1. nichromite (nickel chromite): r2SCAN0 C33 276 GPa, C44 91.8 GPa, C66 91.8 GPa; vs experimental value: C44 83.5 GPa (spinel)
2. cadmium thiogallate (CdGa₂S₄): SCAN lattice parameter along the a axis 5.574 Å, c-axis lattice parameter 10.218 Å; vs experimental value: a = 5.577, c = 10.08 Å (thiogallate)
3. green phase BaTm₂CuO₅: PBE+D3 (remark: in its own antiferromagnetic order; 4f moments left out) magnetic moment per atom 0.00 Bohr magnetons per atom
4. Th₇Rh₃ (P6₃mc): HSEsol lattice parameter along the a axis 9.895 Å, c-axis lattice parameter 6.235 Å; vs experimental value: a = 10.028, c = 6.293 Å (diffraction)
5. rock-salt ytterbium monoselenide (Fm3̄m): r²SCAN lattice parameter along the a axis 5.836 Å; vs experimental value: a = 5.932 Å (diffraction)
6. 2H-tin disulfide (P3̄m1): HSEsol highest vibrational frequency at Γ including longitudinal-transverse optical splitting 371 cm-1
7. LiZnN (F-43m): HSE theoretical minimum direct band gap 1.88 eV; vs experimental value: band gap 1.98 eV (photoacoustic spectroscopy)
8. rock-salt cobalt(II) oxide (Fm3̄m): BLYP m_spin(Co) 2.36 Bohr magnetons; vs experimental value: ordered moment 3.864 μB (for Co, 100 K, neutron powder diffraction)
9. trigonal selenium: HSE (remark: of the electrons alone, at long wavelengths) optical index n 2.31, optical birefringence 0.756; vs experimental value: refractive index 2.5 (in the basal plane, 300 K), size of the birefringence 1.04 (trigonal)
10. spinel manganese thiochromite (Fd3̄m): PBE+D3 (remark: D3 may have made this false) magnetic moment per atom 0.14 Bohr magnetons per atom; vs experimental value: saturation moment per atom 0.171 μB (spinel, canted Yafet-Kittel spin structure)
11. alpha-phosphorus sesquisulfide (Pnma): RPBE (remark: it relaxed far from the starting structure) cell volume per atom 47.6 Å³ per atom; vs experimental value: volume 24.29 Å³/atom (diffraction)
12. calcite-type manganese carbonate: RPBE lattice parameter along the a axis 4.861 Å, c-axis lattice parameter 16.245 Å; vs experimental value: a = 4.777, c = 15.66 Å (rhodochrosite, synthetic)
13. manganese bromide (P3̄m1): GGA-PBEsol lattice parameter along the a axis 3.784 Å, c-axis lattice parameter 6.509 Å; vs experimental value: a = 3.868 Å (CdI2 type)
14. bismuth silicon oxide (I23), r2SCAN-optimized structure: G0W0 and the Bethe-Salpeter equation, for the lowest exciton, which may be dark or indirect (remark: estimated for the indirect exciton, with the direct one at 3.84 eV) theoretical optical gap E_opt 3.53 eV; vs experimental value: band gap 3.25 eV (300 K, photocurrent excitation)
15. BiVO₂(SeO₃)₂ (P2₁/c): r2SCAN0 E_form -1.39 eV atom⁻¹
16. rubidium-intercalated graphite (RbC₈): revPBE+D3 longitudinal elastic wave velocity 8.84 km/s, transverse sound velocity vt 5.29 km/s, Debye temperature (ΘD) 349 K; vs experimental value: Debye temperature 361.9 K (calorimetric, low-temperature calorimetry)
17. indium(III) telluride (Imm2): HSEsol cell volume per atom 35.2 Å³ per atom; vs experimental value: In2Te3 (F-43m): volume 35.18 Å³/atom (diffraction)
18. delafossite silver gallium oxide (R3̄m): rVV10 theoretical band gap 0.44 eV; vs experimental value: band gap 2.5 eV (3-layer polytype, powder, diffuse reflectance)
19. antifluorite lithium oxide, r2SCAN-optimized structure: AFQMC, under hydrostatic pressure (remark: in a supercell of 12 atoms, carried to the infinite crystal by the RPA) compression modulus 88 GPa; vs experimental value: bulk modulus 82 GPa (300 K, from elastic constants by inelastic neutron scattering)
20. RhSb3 (Im-3): optB88-vdW cell volume per atom 25.9 Å³ per atom; vs experimental value: volume 24.59 Å³/atom (diffraction)
21. K₂CuNbS₄ (Fddd): B3LYP lattice parameter along the a axis 5.666 Å, lattice constant b 13.685 Å, c-axis lattice parameter 23.774 Å; vs experimental value: a = 5.585, b = 13.132, c = 23.126 Å (diffraction, on the paper's own axes)
22. Tl4Ta2S11 (P-1): HSE06, corrected for spin-orbit coupling theoretical minimum direct band gap 2.36 eV
23. orthoferrite SmFeO₃, lattice parameters and atomic positions from r2SCAN+U: r2SCAN0 (remark: 4f levels left out) theoretical minimum direct band gap 5.09 eV; vs experimental value: optical gap 2.06 eV
24. iridarsenite (IrAs2) (P21/c), on the r2SCAN structure: r2SCAN with independent particles and HSE06's gap, where absorption reaches 1 per μm (remark: by direct transitions alone, 0.35 eV above the indirect gap) theoretical optical gap E_opt 1.66 eV; vs experimental value: optical gap 1.0 eV (arsenopyrite type, powder, 298 K, approximate value, diffuse reflectance)
25. K₃Cr₂P₃S₁₂ (P2₁/c): r2SCAN+D4 m_spin(Cr) 2.72 Bohr magnetons
26. jeppeite (potassium hexatitanate): PBE+D3 cell volume per atom 12.7 Å³ per atom; vs experimental value: volume 12.73 Å³/atom (diffraction)
27. zinc-blende boron phosphide (F4̄3m): GGA-PBEsol (remark: of the electrons alone, at long wavelengths) optical index n 3.05, optical birefringence 0.000; vs experimental value: refractive index 3.34 (at 458 nm, 298 K, Brewster angle)
28. ZnAs2 (P21/c): vdW-DF3-opt2 theoretical minimum direct band gap 0.21 eV; vs experimental value: band gap 1.05 eV (monoclinic, exciton optical spectroscopy)
29. iron(II) sulfate (Pnma): MS2 E_form -1.32 eV atom⁻¹; vs experimental value: FeSO4 (phase not stated): formation enthalpy -928.4 kJ/mol (298 K)
30. tetragonal trinickel phosphide: OFR2 lattice parameter along the a axis 8.861 Å, c-axis lattice parameter 4.326 Å; vs experimental value: a = 8.956 Å (Ni3P type, annealed at 850 °C, in Ni-P-Sn multiphase sample, XRD)
31. 211 MAX phase Ti₂AlC: BEEF-vdW orientation-averaged shear modulus G 115 GPa, Young's modulus of a randomly oriented polycrystal 271 GPa, ν (polycrystalline) 0.176, C11 304 GPa, C12 62.6 GPa, C13 62.1 GPa; vs experimental value: shear modulus 118 GPa (polycrystal, ultrasonic speeds of sound), Young's modulus 277 GPa (polycrystal, ultrasonic speeds of sound), Poisson's ratio 0.19
32. calcite-type iron borate: optB86b-vdW cell volume per atom 9.0 Å³ per atom; vs experimental value: volume 8.95 Å³/atom (diffraction)